{"formula": "Zr2CS MAX phase", "sg": "P63/mmc", "xc": "PET-MAD-S 1.6 (machine-learned potential)", "volume [Å³/atom]": 16, "experimental value": "volume 15.12 Å³/atom (diffraction)"}
{"formula": "Nb₃Ta₅Sc", "sg": "Imm2, no. 44", "xc": "r2SCAN meta-GGA", "volume [Å³/atom]": 19}
{"formula": "TiMoS4", "sg": "Cm", "xc": "rev-vdW-DF2", "volume [Å³/atom]": 18}
{"formula": "dhcp FeH", "sg": "P6₃/mmc, no. 194", "xc": "r2SCAN meta-GGA", "volume [Å³/atom]": 7}
{"formula": "Hg₃Cd₂Te₅", "sg": "Imm2, no. 44", "xc": "HSE06 hybrid DFT", "volume [Å³/atom]": 35}
{"formula": "PbCa₂Br₆", "sg": "C2/m, no. 12", "xc": "HSE06+D3", "volume [Å³/atom]": 35}
{"formula": "Be₄LiNa₃Sb₄", "sg": "I4mm, no. 107", "xc": "r2SCAN meta-GGA", "volume [Å³/atom]": 21}
{"formula": "RuZr₆Te₂", "sg": "P-62m, no. 189", "xc": "DFT (PBEsol)", "volume [Å³/atom]": 21}
{"formula": "Ru₃TaSi₂", "sg": "P4/mmm, no. 123", "xc": "HSE06 hybrid DFT", "volume [Å³/atom]": 13}
{"formula": "Zn₄IrY₅", "sg": "P4/mmm, no. 123", "xc": "SevenNet-l3i5 (machine-learned potential)", "volume [Å³/atom]": 22}
{"formula": "Sn₂Zn₂CaBa", "sg": "P-3m1, no. 164", "xc": "PET-MAD-S 1.6 (machine-learned potential)", "remark": "doubtful: it relaxed to a cell whose proportions differ from the given one's by over 8%", "volume [Å³/atom]": 28}
{"formula": "CuZrGeAs", "sg": "P4/nmm, no. 129", "xc": "r2SCAN meta-GGA", "volume [Å³/atom]": 17}
{"formula": "SnAl₃Ir₂Cd₂", "sg": "Cm, no. 8", "xc": "r2SCAN meta-GGA", "volume [Å³/atom]": 18}
{"formula": "Ni₃Rh₄Ge", "sg": "I4/mmm, no. 139", "xc": "MACE-MPA-0 (machine-learned potential)", "volume [Å³/atom]": 13}
{"formula": "MoTiSe₂Te₂", "sg": "C2/m, no. 12", "xc": "rev-vdW-DF2", "volume [Å³/atom]": 24}
{"formula": "hexagonal AlPdGd", "xc": "DFT (PBEsol)", "volume [Å³/atom]": 20}